Simulation summary

- KRu<sub>2</sub>P<sub>2</sub> (potassium ruthenium phosphide) (I4/mmm): r²SCAN compression modulus 55 GPa
- NdInSb<sub>2</sub> (neodymium indium antimonide) (Cmcm), spin polarization neglected: r2SCAN+rVV10 density ρ 6.89 g cm⁻³, DOS at the Fermi level 0.227 per eV per atom
- Li<sub>3</sub>Zr<sub>3</sub>N<sub>5</sub> (lithium zirconium nitride) (R3m): r²SCAN heat of formation -1.5 eV per atom
- Mg<sub>5</sub>B<sub>14</sub> (magnesium boride) (P6/mmm): PBE modulus of elasticity in shear 132 GPa, elastic modulus (E) 312 GPa
- BaLa<sub>2</sub>S<sub>4</sub> (barium lanthanum sulfide) (I-42d): HSE06 computed lowest direct bandgap 3.05 eV
- AgSrTeF (P4/nmm): HSE06 computed lowest direct bandgap 2.30 eV
- beta-VTeO4 (P21/c): r2SCAN+U density ρ 4.95 g cm⁻³, formation energy with respect to competing phases 10 meV/atom
- Li<sub>13</sub>Cr<sub>5</sub>O<sub>18</sub> (lithium chromium oxide) (C2): r2SCAN+U+rVV10 net spin moment 0.0 Bohr magnetons per atom
- Cs<sub>2</sub>AgBiBr<sub>6</sub> (cesium silver bismuth bromide) (P4/mmm): HSEsol computed lowest direct bandgap 0.81 eV, computed band gap including spin-orbit coupling 0.34 eV, density ρ 4.96 g cm⁻³, formation energy with respect to competing phases 32 meV/atom [expt.: Cs2AgBiBr6 (Fm-3m): smallest direct gap 2.5 eV (film, optical absorption); Cs2AgBiBr6 (double perovskite, Fm-3m): band gap 2.1 eV (indirect, approximate)]
- Mg2NiGa (F-43m): r²SCAN net spin moment 0.0 Bohr magnetons per atom
- Li2MgBi (F-43m): r²SCAN V/N 22 Å³ per atom
- TaVBe<sub>4</sub> intermetallic (P-6m2): r²SCAN heat of formation -0.2 eV per atom